Computed values

With PET-OMAD-S (machine-learned potential), we obtain for beta1-NiZn in P4/mmm (remark: without LO-TO splitting) a highest optical phonon frequency at Γ of 264 cm⁻¹.

Calculations on RbO3I in R3m with GGA-PBEsol (remark: without LO-TO splitting) yield a highest optical phonon frequency at Γ of 703 cm⁻¹.

With PET-OMat-S (machine-learned potential), we obtain for antiperovskite Ti3AlC (remark: without LO-TO splitting) a highest optical phonon frequency at Γ of 699 cm⁻¹.

Calculations on CrB-type CaSi (+1.6% (001) biaxial strain, out-of-plane dimension fixed) with PET-OMAD-S (machine-learned potential) (remark: without LO-TO splitting) yield a highest optical phonon frequency at Γ of 374 cm⁻¹. As measured, CaSi (Cmcm) has a highest zone-centre phonon of 355.9 cm⁻¹ (film, micro-Raman at room temperature).

Calculations on β-cristobalite-type GeO2 in I-42d with GGA-PBEsol (remark: without LO-TO splitting) yield a highest optical phonon frequency at Γ of 895 cm⁻¹. As measured, GeO2 (rutile-type, P42/mnm) has a highest zone-centre phonon of 873 cm⁻¹ (300 K, micro-Raman spectroscopy).

Calculations on MgSb2 in I4/mcm with r2SCAN meta-GGA (remark: without LO-TO splitting) yield a highest optical phonon frequency at Γ of 256 cm⁻¹.

Calculations on Mg3Sb2 in P-3m1 with GGA-PBEsol (remark: without LO-TO splitting) yield a highest optical phonon frequency at Γ of 246 cm⁻¹.

With PET-OMat-S (machine-learned potential), we obtain for NiRhAl2 in P4/mmm (remark: without LO-TO splitting) a highest optical phonon frequency at Γ of 386 cm⁻¹.

Calculations on zinc blende CdTe in F-43m (uniaxially strained by -3% along [111]) with GGA-PBEsol (remark: without LO-TO splitting) yield a highest optical phonon frequency at Γ of 145 cm⁻¹. Measurements on unstrained CdTe (F-43m) find a highest zone-centre phonon of 141 cm⁻¹ (Raman scattering).

Calculations on rock-salt LiCl in Fm-3m with GGA-PBEsol (remark: without LO-TO splitting) yield a highest optical phonon frequency at Γ of 210 cm⁻¹. In the lab, LiCl (Fm-3m) shows a highest zone-centre phonon of 201 cm⁻¹ (film, far-infrared transmission).

With GGA-PBEsol, we obtain for CaF2 in Fm-3m (P = 16 GPa) (remark: without LO-TO splitting) a highest optical phonon frequency at Γ of 395 cm⁻¹. In the lab, CaF2 (fluorite, Fm-3m) at ambient pressure shows a highest zone-centre phonon of 323 cm⁻¹ (single crystal, 300 K, Raman spectroscopy).

Calculations on half-Heusler HfNiSi with vdW-DF-cx (remark: without LO-TO splitting) yield a highest optical phonon frequency at Γ of 311 cm⁻¹.

Calculations on InGaPAs in P3m1 with GGA-PBEsol (remark: without LO-TO splitting) yield a highest optical phonon frequency at Γ of 338 cm⁻¹.

With GGA-PBEsol, we obtain for Al2NP in Pmc21 (remark: without LO-TO splitting) a highest optical phonon frequency at Γ of 665 cm⁻¹.

With MACE-MPA-0 (machine-learned potential), we obtain for ZrTi2NbN4 in P4mm (remark: without LO-TO splitting) a highest optical phonon frequency at Γ of 570 cm⁻¹.

With DFT-LDA, we obtain for A15 V3Ir (remark: without LO-TO splitting) a highest optical phonon frequency at Γ of 337 cm⁻¹.

With CHGNet 0.3.0 (machine-learned potential), we obtain for hcp Ag (ε = +3% along [1-100], all other strain components zero) (remark: without LO-TO splitting) a highest optical phonon frequency at Γ of 114 cm⁻¹.

With GGA-PBEsol, we obtain for B2 ScRu in Pm-3m (remark: without LO-TO splitting) a highest optical phonon frequency at Γ of 220 cm⁻¹.

With GGA-PBEsol, we obtain for Pb2CdS2Se in P-3m1 (remark: without LO-TO splitting) a highest optical phonon frequency at Γ of 238 cm⁻¹.

Calculations on L11 PtCu (biaxially strained by +2% in the (0001) plane) with PET-MAD-S 1.6 (machine-learned potential) (remark: without LO-TO splitting) yield a highest optical phonon frequency at Γ of 248 cm⁻¹.

With GGA-PBEsol, we obtain for wurtzite CdS (remark: without LO-TO splitting) a highest optical phonon frequency at Γ of 296 cm⁻¹. In experiments on CdS (F-43m), the highest zone-centre phonon is 246 cm⁻¹ (film, 4.1 nm, 100 K, in situ resonant Raman).

Calculations on AlB2-type HfB2 in P6/mmm (at 10 GPa) with r2SCAN meta-GGA (remark: without LO-TO splitting) yield a highest optical phonon frequency at Γ of 854 cm⁻¹.

With r2SCAN meta-GGA, we obtain for RuAgPt2 in P3m1 (remark: without LO-TO splitting) a highest optical phonon frequency at Γ of 214 cm⁻¹.

Calculations on Nb2HfCN2 in I4/mmm with GGA-PBEsol (remark: without LO-TO splitting) yield a highest optical phonon frequency at Γ of 629 cm⁻¹.

Calculations on Sr2PbO3 in Immm with MACE-MPA-0 (machine-learned potential) (remark: without LO-TO splitting) yield a highest optical phonon frequency at Γ of 502 cm⁻¹.

With PET-OMAD-S (machine-learned potential), we obtain for PdAuInSb in P3m1 (remark: without LO-TO splitting) a highest optical phonon frequency at Γ of 191 cm⁻¹.

With EAM (force field), we obtain for L11 PtAg in R-3m (remark: without LO-TO splitting) a highest optical phonon frequency at Γ of 186 cm⁻¹.

With GGA-PBEsol, we obtain for MoP in P-6m2 (P = 4 GPa) (remark: without LO-TO splitting) a highest optical phonon frequency at Γ of 424 cm⁻¹. As measured, MoP (P-6m2) at ambient pressure has a highest zone-centre phonon of 409 cm⁻¹ (single crystal, Raman at room temperature).

With GGA-PBEsol, we obtain for NbZr2TiN4 in P4/mmm (remark: without LO-TO splitting) a highest optical phonon frequency at Γ of 559 cm⁻¹.

With GGA-PBEsol, we obtain for NbRuAl2 in I-4m2 (remark: without LO-TO splitting) a highest optical phonon frequency at Γ of 361 cm⁻¹.

Calculations on Zn2Pb in Fm-3m with PET-OMAD-S (machine-learned potential) (remark: without LO-TO splitting) yield a highest optical phonon frequency at Γ of 119 cm⁻¹.

With r2SCAN meta-GGA, we obtain for Ru2GeTa in P4/mmm (remark: doubtful; without LO-TO splitting) a highest optical phonon frequency at Γ of 216 cm⁻¹.